Calculated properties

Experimentally, BiOF (P4/nmm) has a volume of 14.57 Å³/atom (diffraction). According to r²SCAN+D4, bismuth oxyfluoride [Pnma] has an average volume per atom of 14.4 Å³ per atom.